When perovskite-type RbNbO<sub>3</sub> [Amm2] ((001) biaxial strain, ε = -3%) is calculated with DFT (PBE), the energy relative to the unstrained cell is 21.65 meV/atom and the mean in-plane stress, positive in tension is -8.076 GPa. We ran DFT-LDA on GeSb<sub>2</sub>Se<sub>4</sub> [I-4m2] and found that its volume is 25.0 Å³/atom. When GaAl<sub>6</sub>As<sub>5</sub>Sb<sub>2</sub> [R3m] ((0001) biaxial strain, ε = +0.8%) is calculated with DFT (PBEsol), the strain normal to the (0001) plane is -0.423 %. We ran r2SCAN meta-GGA on HfZr<sub>3</sub>O<sub>8</sub> [Amm2] (+1.5% strain along the [100] axis, no transverse cell relaxation) and found that its calculated band gap is 4.55 eV. We ran Stillinger-Weber (force field) on CdZnSeTe [P3m1] (-4.5% uniaxial strain along [1-100]) and found that its volume is 27.6 Å³/atom. We ran DFT (PBE) on ZnSnCSe [I212121] (-0.75% uniaxial strain along [010]) and found that its energy relative to the unstrained cell is 0.261 meV/atom and its uniaxial stress, positive in tension is -0.491 GPa. We ran r2SCAN meta-GGA on Ga3Al2NP4 [R3m] (remark: doubtful: so small a gap may close between the k-points) and found that its calculated band gap is 0.02 eV. We ran DFT (PBEsol) on Pb2ZrNbO6 [Fm-3m] (+0.8% biaxial strain in the (001) plane) and found that its volume is 13.8 Å³/atom. When MgFeO<sub>2</sub> [Pmmm] ((001) biaxial strain, ε = -0.5%) is calculated with DFT (PBE) (remark: doubtful: the result may have an error that comes from the set-up or the analysis), the largest spin moment on one atom is 3.270 μB. When Pb<sub>3</sub>ZrO<sub>5</sub> [I4/mcm] (under 3 GPa pressure) is calculated with DFT (PBEsol), the change in volume is -3.858 %. We ran AM05 on fluorite-type SrCl<sub>2</sub> [Fm-3m] and found that its volume is 28.4 Å³/atom. When it is measured, the volume is 28.23 Å³/atom (diffraction). We ran PET-OMAD-S (machine-learned potential) on Ga<sub>2</sub>AlBAs<sub>4</sub> [P3m1] and found that its lowest optical phonon at the zone centre (negative if imaginary) is 47.65 cm⁻¹. We ran PET-OMAD-S (machine-learned potential) on a nanosheet of WMoS<sub>4</sub> (in-plane uniaxial ε = +0.75%, ⊥ shortest lattice translation) and found that its energy relative to the unstrained cell is 0.612 meV/atom and its uniaxial stress, positive in tension is 0.921 N/m. We ran HSE06@PBE on GaAl2P3 [P3m1] and found that its calculated band gap is 2.30 eV. We ran revPBE on La<sub>2</sub>Pd<sub>4</sub>Ga<sub>3</sub>Al<sub>3</sub> [P6/mmm] ((10-10) biaxial strain, ε = +2%) and found that its density of states within about 0.4 eV of the Fermi level is 0.430 states/eV per atom. We ran PET-OMat-S (machine-learned potential) on FeCo<sub>2</sub>NiB<sub>4</sub> [Amm2] and found that its formation energy is -0.33 eV/atom.